DFT results

PBEsol gives La3Ni2S6 in I4/mmm (+1.2% biaxial strain in the (001) plane) a density of states within about 0.4 eV of the Fermi energy of 0.559 states/eV per atom, a strain energy per atom of 3.406 meV per atom and an average in-plane stress (tensile positive) of 2.045 GPa.

rev-vdW-DF2 predicts that rhombohedral LaClAt2 in R3m (+1% biaxial strain in the (0001) plane) has an atomic volume of 39.4 Å³/atom.

r2SCAN gives orthorhombic LuGa2Al4P7 in Imm2 (at 1 GPa) an electron band mass of 1.92 m_0.

HSE12s gives CsNaBr2 in P4/nmm an electron band mass of 0.37 m_0.

r2SCAN gives triclinic AgHg2InSe2S2 in P1 a density of 6.499 g/cm^3, an average nearest-neighbor distance ⟨d_NN⟩ of 2.546 Å, a lattice constant a of 7.293 Å, a unit-cell parameter b of 7.320 Å and a c lattice constant of 8.539 Å.

PBEsol gives tetragonal WVO4 in I4_1md a calculated bandgap of 0.00 eV.

GAM gives Mn2CoIn in F-43m a density of states within about 0.2 eV of the Fermi energy of 1.094 states/eV per atom, a mean carrier speed at the Fermi energy of 2.758 10⁵ m/s, a spin polarization around the Fermi energy of -48.32 % and a largest local spin magnetic moment μ_spin of 4.052 μ_B.

v2-sregTM predicts that monoclinic ordered Zr0.5Ti0.5Te2 in P2/m (+2% uniaxial strain along [001], other dimensions held) has a density of states within about 0.2 eV of the Fermi energy of 0.340 states/eV per atom.

DD-RSH-CAM predicts that hexagonal MgSnSSe in P6_3mc (on the lattice of CdSnSSe) has a calculated lowest direct bandgap of 2.502 eV and a median optical transition energy of 5.271 eV.

r2SCAN predicts that CrTa4NbB6 in P2/m has an atomic volume of 11.6 Å³/atom.

LAK predicts that trigonal Nb3Co2PtSi3 in P3m1 (remark: doubtful: it includes the strain energy of another functional's geometry) has a formation energy per atom of -0.25 eV/atom.

PBEsol predicts that Mg2LaWO6 in R3 has a density of states within about 0.2 eV of the Fermi energy of 0.620 states/eV per atom.

N12 predicts that triclinic C16H10ZnN4O2 in P-1 (at 4 GPa) (remark: doubtful) has an electron band mass of 5.52 m_0.

r2SCAN gives tetragonal RbCuMnTe2 in I-4m2 a calculated bandgap of 0.82 eV.

PBEsol gives orthorhombic Ti3Pd4Si4 in Immm an isotropic shear modulus μ (Hill approximation) of 79.02 GPa, an isotropic Young's modulus in the Voigt–Reuss–Hill (VRH) scheme of 206.7 GPa, a Hill-averaged Poisson ratio of 0.308, a polycrystalline longitudinal elastic wave velocity v_l of 6.388 km/s, a speed of sound (shear waves, polycrystal) of 3.365 km/s and a Debye temperature Θ_D from the average sound velocity of 456.8 K.

r2SCAN gives tetragonal Ir2HgGa in P4_2/mmc an extinction coefficient κ (λ = 193 nm) of 2.286.

HSE06 predicts that tetragonal Mn2AuCuN in P4/mmm (remark: doubtful: it includes the strain energy of another functional's geometry) has a formation energy per atom of -0.19 eV/atom.

r2SCAN gives MoAg4 in I4/mmm (on the lattice of MoPt4) an average nearest-neighbor distance ⟨d_NN⟩ of 2.748 Å and an average distance from the Ag site to its 12 nearest neighbors of 2.781 Å.

LDA gives orthorhombic MgTiAg4 in Cmmm an atomic volume of 16.1 Å³/atom.

HSE06 predicts that anhydrous phase B (Mg14Si5O24) (+1% biaxial strain in the (001) plane) has a lattice constant a of 10.16 Å, a unit-cell parameter b of 14.32 Å, a c lattice constant of 5.838 Å, a density of 3.380 g/cm^3, an average nearest-neighbor distance ⟨d_NN⟩ of 1.821 Å and a minimum first-shell coordination distance d_min of Mg of 1.997 Å. In experiments on Mg14Si5O24 (Pbam), a = 10.048, b = 14.178, c = 5.868 Å (diffraction, on the paper's own axes). In experiments on unstrained Mg14Si5O24 (anhydrous B, Pbam), the density is 3.435 g/cm³ (from X-ray cell).

r2SCAN predicts that V7Rh6 in R-3m (remark: doubtful) has a density of 8.773 g/cm^3, an average nearest-neighbor distance ⟨d_NN⟩ of 2.433 Å, a lattice constant a of 5.096 Å, a c lattice constant of 24.60 Å and an avg. 1NN shell distance (V site) of 2.829 Å.

mBEEF gives monoclinic Pd5As in C2/m a density of states within about 0.4 eV of the Fermi energy of 0.617 states/eV per atom.

AK13 gives HfSi3C4 in P-43m (Imm2 order with 50% unlike pairs) an electron band mass of 0.48 m_0.

SCAN predicts that tetragonal ordered Tl2Cd0.5Hg0.5SiSe4 in P-42m has a hole eff. mass (directional harmonic avg.) of 0.763 m_0 and a median optical transition energy of 4.500 eV.

HSE06 predicts that monoclinic MgCd2Sc6Pb3 in C2/m has a formation energy per atom of -0.36 eV/atom.

CHGNet 0.3.0 (machine-learned potential) predicts that orthorhombic PtNi in Pmmn (-1% uniaxial strain along [001]) has an atomic volume of 13.3 Å³/atom.

PET-MAD-S 1.6+D3(BJ) (machine-learned potential) predicts that monoclinic As2SO2 in C2 (+4.5% biaxial strain in the (001) plane) has a strain energy per atom of 17.58 meV per atom and an average in-plane stress (tensile positive) of 2.974 GPa.

optB88-vdW gives cubic NiAgAs in F-43m a formation energy per atom of 0.16 eV/atom.

SevenNet-0 (machine-learned potential) gives rhombohedral ordered Cd0.25Zn0.75Se0.5Te0.5 in R3m (remark: without LO-TO splitting) a highest optical phonon frequency at Γ of 145 cm^-1.

PBEsol gives monoclinic BaIn2O4 in P2_1/m (+0.8% biaxial strain in the (100) plane) an electron band mass of 0.32 m_0.

SCAN+rVV10 predicts that trigonal ordered Fr2KI0.5Cl2.5 in P-3m1 (at 6 GPa) (remark: doubtful) has an electron band mass of 0.40 m_0.

HSE06 gives monoclinic Al2B6P2Sb5As in Cm a density of states within about 0.4 eV of the Fermi energy of 0.054 states/eV per atom.